First-principles data

Compound  Space group  System  Theory  Remark  Result  expt.
1T-stannic sulfide  -  N substitutional on S (N_S), 1 in 18  HSE06@PBE  -  calculated widest gap near the Fermi level 1.710 eV; calculated gap between filled and empty levels 1.710 eV  SnS2 (P-3m1): band gap 2.22 eV (single crystal, n-type, grown by chlorine vapor transport)
Sr6SeTe5  C2/m, No. 12  I substitutional on Te (I_Te) (site 1 of 3), 1 in 15  r2SCAN  -  calculated widest gap near the Fermi level 2.230 eV; calculated gap between filled and empty levels 0.000 eV  -
Cs2Cu3HfF12  R-3m, No. 166  neutral native F interstitial (F_i), 36-atom cell  HSE12s  not the ground state; doubtful: the result may have an error that comes from the set-up or the analysis  calculated widest gap near the Fermi level 3.062 eV  -
Zr2TiGeO8  P2, No. 3  Al substitutional on Ge (Al_Ge), 1 in 4  HSE06  -  calculated widest gap near the Fermi level 2.707 eV; calculated gap between filled and empty levels 1.798 eV; net spin moment of the cell 1 μB; largest spin moment on one atom 0.435 μB  -
PbB2O3F2  P31m, No. 157  -  HSE06  -  calculated widest gap near the Fermi level 6.849 eV; calculated gap between filled and empty levels 6.849 eV  -
AgZn2AlS4  I-42m, No. 121  Hg substitutional on Al (Hg_Al), 1 in 4  HSE06  -  calculated widest gap near the Fermi level 2.179 eV; calculated gap between filled and empty levels 0.000 eV; largest spin moment on one atom 0.128 μB  -
Cu2GaAlS2Se2  C2, No. 5  Cl substitutional on S (Cl_S), 25% Cl  HSE06  -  calculated widest gap near the Fermi level 0.664 eV; calculated gap between filled and empty levels 0.383 eV; net spin moment of the cell 0.998 μB; largest spin moment on one atom 0.307 μB  -
NbGaF6  R-3, No. 148  neutral missing Ga atom (v_Ga), 32-atom cell  MS1  doubtful  calculated widest gap near the Fermi level 2.802 eV  -
GdSI  -  P substituting for S in a sheet, 1 in 12  PBEsol  -  calculated widest gap near the Fermi level 1.188 eV; calculated gap between filled and empty levels 0.000 eV  -
In3GaAl2P6  Pm, No. 6  neutral missing P atom (v_P) (site 6 of 6), 24-atom cell  revTPSS  -  calculated widest gap near the Fermi level 0.316 eV; calculated gap between filled and empty levels 0.000 eV  -
YLuO3  Cm, No. 8  Ti substitutional on Lu (Ti_Lu) (site 2 of 3), 1 in 6  HSE06  -  calculated widest gap near the Fermi level 2.817 eV; calculated gap between filled and empty levels 2.817 eV; net spin moment of the cell 1 μB; largest spin moment on one atom 0.766 μB  -
V2SiO5  I41/amd, No. 141  -  HSE06  -  calculated widest gap near the Fermi level 2.312 eV; calculated gap between filled and empty levels 2.312 eV; largest spin moment on one atom 1.679 μB  -
B1 aluminium nitride  -  -  HSE06+SOC  -  calculated widest gap near the Fermi level 5.972 eV; calculated gap between filled and empty levels 5.972 eV  AlN (P63mc): band gap 6.3 eV (direct)
Ga5AlNP5  Pm, No. 6  -  vdW-DF3-opt2  -  calculated widest gap near the Fermi level 0.229 eV; calculated gap between filled and empty levels 0.229 eV  -
scheelite-type yttrium vanadate  -  -  GW (G0W0@r²SCAN)  -  calculated widest gap near the Fermi level 4.742 eV; calculated gap between filled and empty levels 4.742 eV  YVO4 (I41/amd): band gap 3.7 eV (phosphor host, Eu activated)
ScInZnSe3  Cmcm, No. 63  neutral In antisite on the Zn site (In_Zn), 36-atom cell  PBEsol  -  calculated widest gap near the Fermi level 0.928 eV; calculated gap between filled and empty levels 0.000 eV  -
SnPtS3Se  Cm, No. 8  Al substitutional on Pt (Al_Pt), 1 in 6  HSE06+D3(BJ)  -  calculated widest gap near the Fermi level 1.268 eV; calculated gap between filled and empty levels 0.000 eV  -
Cs3MnI5  I4/mcm, No. 140  neutral missing Cs atom (v_Cs) (11-fold site), 36-atom cell  r²SCAN+rVV10  -  calculated widest gap near the Fermi level 3.119 eV; calculated gap between filled and empty levels 0.000 eV  -
Si  P21/m  B substituting for Si (site 7 of 9), 1 in 36  GFN1-xTB (tight binding)  -  calculated widest gap near the Fermi level 0.520 eV; calculated gap between filled and empty levels 0.000 eV  undoped Si (Fd-3m): band gap 1.11 eV (298 K)
AlB4P3As2  R3m  Ge substituting for P (site 1 of 3), 1 in 12  AM05  -  calculated widest gap near the Fermi level 0.248 eV; calculated gap between filled and empty levels 0.000 eV  -
Na2S2O7  P-1  neutral O vacancy (site 2 of 7), 44-atom cell  r2SCAN  -  calculated widest gap near the Fermi level 5.242 eV; calculated gap between filled and empty levels 5.242 eV  -
In2GaSb3  P21, No. 4  neutral missing In atom (v_In) (site 2 of 2), 24-atom cell  HSE06  -  calculated widest gap near the Fermi level 0.273 eV; calculated gap between filled and empty levels 0.000 eV  -
H2Cd2O3  -  atomically thin sheet  HISS  -  calculated widest gap near the Fermi level 3.283 eV; calculated gap between filled and empty levels 3.283 eV  -
Mg2Cd5Se2Te5  Cm  -  HSE06  -  calculated widest gap near the Fermi level 1.300 eV; calculated gap between filled and empty levels 1.300 eV  -
Cu3Nb2O8  P-1, No. 2  Ga substitutional on Nb (Ga_Nb), 1 in 4  r2SCAN  not the ground state; doubtful  calculated widest gap near the Fermi level 1.216 eV  Cu3Nb2O8 (P-1): band gap 2.5 eV (film, 145 nm, 295 K, UV-vis absorption edge)
RbLiZnO2  C2/m, No. 12  In substitutional on Zn (In_Zn), 1 in 6  r2SCAN  -  calculated widest gap near the Fermi level 2.026 eV; calculated gap between filled and empty levels 0.000 eV  -
LiNbO3-type zinc metatitanate  -  -  PBEsol  -  calculated widest gap near the Fermi level 2.889 eV; calculated gap between filled and empty levels 2.889 eV  ZnTiO3 (R-3): band gap 3.1 eV
SnGeSe2  P3m1, No. 156  Li substitutional on Ge (Li_Ge) (site 2 of 3), 1 in 9  r2SCAN  -  calculated widest gap near the Fermi level 0.303 eV; calculated gap between filled and empty levels 0.000 eV  -
MgCd3ZnTe5  Cm  -  r2SCAN  -  calculated widest gap near the Fermi level 1.355 eV; calculated gap between filled and empty levels 1.355 eV  -
silicon(IV) oxide  P1, No. 1  Nb substitutional on Si (Nb_Si) (site 2 of 4), 25% Nb  DD-RSH-CAM  doubtful  calculated widest gap near the Fermi level 6.608 eV  undoped SiO2 (hexagonal, P3121): band gap 8.9 eV (direct)
monoclinic indium orthotantalate  -  -  EV93  -  calculated widest gap near the Fermi level 4.014 eV; calculated gap between filled and empty levels 4.014 eV  -
HfSn2S2Se4  -  sheet  r²SCAN+D3(BJ)  -  calculated widest gap near the Fermi level 0.688 eV; calculated gap between filled and empty levels 0.688 eV  -